Fr4CuGaTe4 (I222) was studied in HSE06 hybrid DFT, where its computed bandgap equals 2.13 eV.
Within r2SCAN meta-GGA, CaZn3S4 (Cmc21) (no spin) is found to have a computed bandgap of 2.11 eV.
Lu5B9O21 (P2/c) was studied in HSE06 hybrid DFT, where its computed bandgap equals 6.67 eV.
GdFeO3-type barium zirconium sulfide was studied in HSEsol, where its computed bandgap equals 1.37 eV. Experimentally, it has a band gap of 1.92 eV (single crystal, 295 K, band-to-band photoluminescence).
orthorhombic GeSe<sub>2</sub>S (Pna2<sub>1</sub>) was studied in HSEsol, where its computed bandgap equals 2.48 eV.
orthorhombic BeB<sub>2</sub>O<sub>4</sub> (Cmc2<sub>1</sub>) was studied in r2SCAN meta-GGA, where its computed bandgap equals 8.64 eV.
GdMoO5 (P21/c) was studied in HSE06 hybrid DFT, where its computed bandgap equals 3.76 eV.
Within r2SCAN meta-GGA, ZrFeCo4Al2 (P4/mmm) is found to have a computed bandgap of 0.00 eV.
monoclinic copper magnesium vanadium oxide (CuMg<sub>4</sub>V<sub>2</sub>O<sub>10</sub>) (C2) was studied in HSE06 hybrid DFT, where its computed bandgap equals 2.34 eV.
rhombohedral nickel iridium oxide (Ni<sub>3</sub>IrO<sub>6</sub>) (R3) was studied in HSE06 hybrid DFT, where its computed bandgap equals 0.44 eV.
SrSnNbN3 (I4mm) was studied in r2SCAN meta-GGA, where its computed bandgap equals 0.91 eV.
Rb2Se2O7 (P1) was studied in HSE06 hybrid DFT, where its computed bandgap equals 5.39 eV.
YThAu2AlSn (P-4m2) was studied in HSEsol, where its computed bandgap equals 0.43 eV.
tetragonal cesium rhenium fluoride (Cs<sub>3</sub>ReF<sub>8</sub>) (I4/mmm) was studied in HSE06 hybrid DFT, where its computed bandgap equals 3.79 eV.
SiBAsO6 (P1) was studied in HSE06 hybrid DFT, where its computed bandgap equals 6.24 eV.
Within HSE06 hybrid DFT, hexagonal WPN<sub>3</sub> (P-6m2) is found to have a computed bandgap of 1.81 eV.
LaCuO3 (Pm-3m) was studied in HSE06 hybrid DFT, where its computed bandgap equals 1.56 eV.
Within r2SCAN meta-GGA, SrCe5Ni3 (P21/m) is found to have a computed bandgap of 0.00 eV.
monoclinic bismuth palladium hafnium selenide (Bi<sub>2</sub>PdHfSe<sub>6</sub>) (P2<sub>1</sub>/m) was studied in r²SCAN+rVV10, where its computed bandgap equals 0.59 eV.
cubic barium calcium molybdenum oxide (Ba<sub>2</sub>CaMoO<sub>6</sub>) (Fm-3m) was studied in HSE06 hybrid DFT, where its computed bandgap equals 3.46 eV.
rhombohedral magnesium silver antimonide (Mg<sub>4</sub>AgSb<sub>3</sub>) (R3m) was studied in r²SCAN+rVV10, where its computed bandgap equals 0.00 eV.
monoclinic indium aluminum oxide (InAlO<sub>3</sub>) (C2/m) was studied in r²SCAN+rVV10, where its computed bandgap equals 3.26 eV.
Within r²SCAN+U, orthorhombic V<sub>2</sub>SiO<sub>4</sub> (Pnma) is found to have a computed bandgap of 2.14 eV.
hexagonal magnesium zirconium tin oxide (MgZr<sub>2</sub>SnO<sub>6</sub>) (P6<sub>3</sub>/mcm) was studied in r²SCAN+rVV10, where its computed bandgap equals 2.81 eV.
V2MoO7 (Cc) was studied in r²SCAN+U+rVV10, where its computed bandgap equals 0.36 eV.
Within r²SCANh, orthorhombic sodium hafnium sulfide (Na<sub>2</sub>HfS<sub>3</sub>) (Fddd) is found to have a computed bandgap of 3.02 eV.
Within r2SCAN meta-GGA, triclinic ZnGeSiO<sub>5</sub> (P1) is found to have a computed bandgap of 3.07 eV.
monoclinic chromium ruthenium antimonide (Cr<sub>2</sub>RuSb<sub>6</sub>) (P2<sub>1</sub>/c) was studied in r²SCAN+rVV10, where its computed bandgap equals 0.00 eV.
monoclinic Na<sub>2</sub>CdSiO<sub>4</sub> (Pc) was studied in HSE06 hybrid DFT, where its computed bandgap equals 4.19 eV.
tetragonal Be<sub>6</sub>SiC<sub>4</sub> (P-4m2) was studied in HSE06 hybrid DFT, where its computed bandgap equals 1.38 eV.
Within r²SCAN+U, monoclinic iron vanadium oxide (Fe<sub>2</sub>VO<sub>5</sub>) (Cc) is found to have a computed bandgap of 1.23 eV.
MgSbTe3 (P-3m1) (no spin) was studied in r²SCAN+rVV10, where its computed bandgap equals 0.35 eV.